Simulation summary

| crystal | space group | system | experiment | theory | remark | result |
|---|---|---|---|---|---|---|
| Ni5Hf2N | P21/m, no. 11 | - | - | r²SCAN | - | average volume per atom 12 Å³/atom |
| Be2SeS | I-42d | - | - | AFQMC on cohesion (with the RPA's size correction) | - | AFQMC atomization energy per atom 4.32 eV atom⁻¹; relative correlation contribution to the cohesive energy 28 % |
| MnFe2O4 | P-3m1 | - | MnFe2O4 (spinel, Fd-3m): saturation moment per atom 0.657 μB (approximate) | r²SCAN+U+rVV10 | - | magnetic moment per atom 0.0 μ_B/atom |
| V5FeNi2 | P-4m2 | - | - | r²SCAN | - | largest atomic magnetic moment 2.35 μB; μ_0M 0.00 T; absolute spin polarisation at the Fermi level 0.00 %; min(E_non-FM) − E_FM -31 meV per magnetic atom |
| Si3N4 | Imma, no. 74 | - | Si3N4 (P63/m): volume 10.39 Å³/atom (200 K, diffraction) | r²SCAN | - | average volume per atom 8 Å³/atom |
| Mn3VTiZr | P4mm, no. 99 | - | - | r²SCAN | - | formation energy -0.1 eV atom⁻¹ |
| Co3Fe | P4/mmm, no. 123 | (001) slab | - | r²SCAN | - | γ_surf 2.8 J/m² |
| AlGaMg6Li6P8 | P-42m, no. 111 | - | - | r²SCANh | - | calculated VBM–CBM gap 2.6 eV |
| Rh3V2O10 | P21/c | - | - | r²SCAN | - | average volume per atom 10 Å³/atom |
| Fr4SrCdPo4 | I222 | compare: mixture | - | PBEsol against the same mixture relaxed again | - | PBEsol energy relative to the mixture of competing phases 43 meV per atom |
| GeWO5 | P-1, no. 2 | - | - | r²SCAN+rVV10 | - | crystallographic density D_x 7.57 g/cm3; decomposition energy (negative if stable) 48 meV per atom; E_coh per atom 5.92 eV atom⁻¹ |
| Al2Ni2ScSi | Cmmm, no. 65 | spin-restricted | - | r²SCAN | - | crystallographic density D_x 4.70 g/cm3; E_coh per atom 4.87 eV atom⁻¹; total density of states (TDOS) at E_F 0.511 per eV per atom |
| NbInBiTe5 | P1, no. 1 | - | - | r²SCAN+rVV10 | - | crystallographic density D_x 6.60 g/cm3; decomposition energy (negative if stable) 34 meV per atom; E_coh per atom 3.45 eV atom⁻¹ |
| Mn2CsP2 | I4/mmm, no. 139 | - | ordered moment 2.94 μB (for Mn, at 3.5 K, by neutron diffraction, on a powder) | r²SCAN | - | largest atomic magnetic moment 3.50 μB; μ_0M 0.00 T; absolute spin polarisation at the Fermi level 0.00 %; min(E_non-FM) − E_FM -259 meV per magnetic atom |
| BaCr2Te4 | Pnma | - | - | r²SCAN+rVV10 | - | crystallographic density D_x 6.29 g/cm3; decomposition energy (negative if stable) 22 meV per atom; E_coh per atom 3.73 eV atom⁻¹ |
| Sc3N | P-3m1 | - | - | r²SCAN | the magnetic order is undecided | largest atomic magnetic moment 0.56 μB; μ_0M 0.11 T; absolute spin polarisation at the Fermi level 31 %; min(E_non-FM) − E_FM -3 meV per magnetic atom |
| Na2CoSn5 | C2 | - | - | r²SCAN | - | average volume per atom 26 Å³/atom |
| CoSi | P21/c, no. 14 | (012) slab, spin-restricted | - | r²SCAN | - | γ_surf 2.1 J/m² |
| Ni3Co5 | Pn-3m, no. 224 | - | - | r²SCAN | - | magnetic moment per atom 1.5 μ_B/atom |
| PdB3 | C2/m, no. 12 | - | - | r²SCAN | - | average volume per atom 9 Å³/atom |
| BeV3N4 | P63mc | - | - | r²SCAN | - | bulk elastic modulus 305 GPa |
| Ni11S24 | P2/m, no. 10 | double counting: fixed, kelvin: 600 | - | PBEsol+DMFT at 600 K with a fixed double counting, paramagnetic | - | band gap of the paramagnetic state from DMFT 0.0 eV; DMFT mass enhancement 1/Z 1.70; linear specific-heat coefficient γ (DMFT, per f.u.) 102.5 mJ/(mol K²); maximum single-axis long-lived local moment of the paramagnetic phase from DMFT 0.40 μB; maximum instantaneous local moment along a single axis (DMFT) 1.12 μB |
| Ti2O7S | Cccm, no. 66 | - | - | r²SCAN | - | average volume per atom 13 Å³/atom |
| As9F | P3, no. 143 | - | - | HSE | - | calculated direct band gap 2.30 eV |